Simulation summary

WPd<sub>2</sub>Ag (P4/mmm) | DFT (PBEsol) | density of states within about 0.4 eV of the Fermi energy: 0.534 states/eV per atom
RbAg<sub>3</sub>S<sub>2</sub> (C2/m), As-for-S substitution (As<sub>S</sub>) (site 2 of 2), 1 out of 12 | DFT (PBEsol) | unit-cell edge length a: 15.86 Å | unit-cell edge length b: 4.211 Å | c: 8.760 Å | ⟨d⟩ from the doped site to its 4 NNs: 2.549 Å | volumetric strain based on volume per atom: 0.825 %
Pb<sub>6</sub>Se<sub>2</sub>SBr<sub>6</sub> (C2/m) | rev-vdW-DF2 | electron effective mass: 0.27 m_0
TiNiGeSi (Pmn2<sub>1</sub>), (100) surface, t<sub>film</sub> = 7.7 Å | MS1 | work function φ: 4.27 eV
Ba<sub>2</sub>Ti<sub>6</sub>O<sub>13</sub> (C2/m), Y-for-Ti substitution (Y<sub>Ti</sub>) (site 3 of 3), 1 out of 12 | DFT (r2SCAN) | ΔE<sub>sub</sub>: -0.76 eV
scheelite-type YVO<sub>4</sub> | DFT (r2SCAN) | unit-cell edge length a: 5.028 Å | c: 11.20 Å [expt.: a = 5.04, c = 11.24 Å (powder, X-ray diffraction)]
Mg<sub>3</sub>Ru<sub>3</sub>Ga<sub>2</sub>B (P31m), Mn-for-Mg substitution (Mn<sub>Mg</sub>), 1 out of 9 | DFT (r2SCAN) | unit-cell edge length a: 6.802 Å | c: 3.092 Å | ⟨d⟩ from the doped site to its 13 NNs: 2.742 Å | volumetric strain based on volume per atom: -0.806 %
BaPt2Zn2 (I4/mmm), (100) surface, 4.3 Å film | r2SCAN+SOC | surface energy σ: 0.95 J/m2
MgZn<sub>2</sub>S<sub>2</sub>Te (Imm2), Li-for-Mg substitution (Li<sub>Mg</sub>), 1 out of 5 | DFT (r2SCAN) | computed maximum gap around the Fermi energy: 1.409 eV | computed energy gap between occupied and unoccupied states: 0.000 eV
Ta2BP (P63/mmc) | DFT (PBEsol) | second-order elastic constant C<sub>33</sub>: 440.8 GPa | second-order elastic constant C<sub>44</sub>: 231.5 GPa | Poisson's ratio from the Hill-averaged bulk and shear moduli: 0.226 | v<sub>L</sub> (polycrystal): 6.055 km s⁻¹ | aggregate shear-wave velocity V<sub>S</sub>: 3.603 km s⁻¹ | Debye temperature (elastic): 496.0 K
FrRb<sub>4</sub>H<sub>5</sub> (Immm) | DFT (PBEsol) | E<sub>form</sub>: -0.17 eV per atom
RaF2 (Fm-3m), (111) surface, 11.0 Å film | DFT (PBEsol) | electron affinity χ: 1.33 eV
TiMoGe<sub>4</sub> (C2/m), Zr-for-Ti substitution (Zr<sub>Ti</sub>), 1 out of 6 | optB88-vdW | density of states within about 0.4 eV of the Fermi energy: 0.399 states/eV per atom
Ti2PtAl3 (P63/mmc) | DFT (r2SCAN) | E<sub>form</sub>: -0.78 eV per atom
ZrNb<sub>2</sub>CN<sub>2</sub> (P-3m1), (10-10) surface, t<sub>film</sub> = 8.2 Å | optB88-vdW | work function φ: 4.32 eV
CaFeSbO5 (C2/c), Cd substituting for Fe, 1 in 4 | DFT (r2SCAN) | total magnetization of the cell: 6 μB | largest local magnetic moment (spin contribution): 3.836 μB
Pb<sub>2</sub>Ti<sub>3</sub>O<sub>8</sub> (C2/m) | hybrid DFT (HSE06) | E<sub>form</sub>: -2.57 eV per atom
TlCoF<sub>6</sub> (R-3), Pb-for-Tl substitution (Pb<sub>Tl</sub>), 1 out of 4 | DFT (r2SCAN) | unit-cell edge length a: 5.130 Å | c: 14.28 Å | ⟨d⟩ from the doped site to its 6 NNs: 2.087 Å | volumetric strain based on volume per atom: 0.995 %
Co<sub>2</sub>PtTe<sub>6</sub> (P-31m), (11-20) surface, t<sub>film</sub> = 6.7 Å | HSE03 (remark: doubtful) | density of states within about 0.2 eV of the Fermi energy: 0.383 states/eV per atom
Rb<sub>2</sub>LiInF<sub>6</sub> (Fm-3m), Ba-for-Rb substitution (Ba<sub>Rb</sub>), 1 out of 8 | r2SCAN+rVV10 | computed maximum gap around the Fermi energy: 6.180 eV | computed energy gap between occupied and unoccupied states: 0.000 eV
Cu<sub>8</sub>In (I4/mmm), (100) surface, t<sub>film</sub> = 15.5 Å | DFT (LDA) (remark: doubtful: it includes the strain energy of another functional's geometry) | surface energy σ: 2.17 J/m2
MgCuAs, thin film exposing the (11-20) face, slab thickness of about 8 Å, indexed in the ordered cell, Mg atoms nearest the surface replaced with Zn | HSEsol+SOC | electron affinity χ: 4.35 eV
Na<sub>6</sub>H<sub>2</sub>ClF<sub>3</sub> (Cm) | DFT (PBEsol) | G<sub>Hill</sub>: 20.48 GPa | Young's modulus (Voigt–Reuss–Hill average): 50.68 GPa | ω<sub>max</sub>(Γ) of the simulation cell: 815.3 cm^-1 | excess enthalpy over a mechanical mixture of P-3m1 Na<sub>3</sub>HF<sub>2</sub> and P-3m1 Na<sub>3</sub>HCl<sub>2</sub>: 35.30 meV atom⁻¹ | Poisson's ratio from the Hill-averaged bulk and shear moduli: 0.237 | v<sub>L</sub> (polycrystal): 5.180 km s⁻¹
W<sub>2</sub>Mo<sub>5</sub> (I4/mmm) | PET-MAD-S 1.6 (machine-learned potential) | bulk modulus B<sub>0</sub>: 198 GPa
Ca2Bi3 (C2/m), (100) surface, 12.0 Å film | DFT (LDA) (remark: doubtful: it includes the strain energy of another functional's geometry) | surface energy σ: 0.60 J/m2
VIr<sub>8</sub> (I4/mmm), neutral Ir vacancy (Vac<sub>Ir</sub>) (next to 10 Ir and 2 V), V-rich environment, 27 atoms per supercell | hybrid DFT (HSE06) (remark: doubtful: it includes the strain energy of another functional's geometry) | E<sub>f</sub>: 2.64 eV
Sc<sub>2</sub>Pd<sub>5</sub>Al (Pbam), Pt-for-Pd substitution (Pt<sub>Pd</sub>) (next to 2 Al, 7 Pd and 4 Sc), 1 out of 20 | DFT (LDA) (remark: doubtful: it includes the strain energy of another functional's geometry) | ΔE<sub>sub</sub>: -0.50 eV
SiGe (C2), Sn substituting for Ge (site 2 of 3), 1 in 15 | vdW-DF-cx (remark: doubtful: it includes the strain energy of another functional's geometry) | ΔE<sub>sub</sub>: 0.30 eV
MgZrN2 (I41/amd), (101) surface, 4.0 Å film | TM (remark: doubtful: it includes the strain energy of another functional's geometry) | surface energy σ: 1.65 J/m2
NaAlPb2O6 (R3) | TASK | electron effective mass: 0.34 m_0
SrZrO<sub>3</sub> (C2/m), neutral native Zr interstitial (Zr<sub>i</sub>), 40 atoms per supercell | DFT (PBEsol) | maximum host-atom displacement: 0.292 Å
NiB (I4<sub>1</sub>/amd), (110) surface, t<sub>film</sub> = 4.1 Å | HSEsol | work function φ: 5.53 eV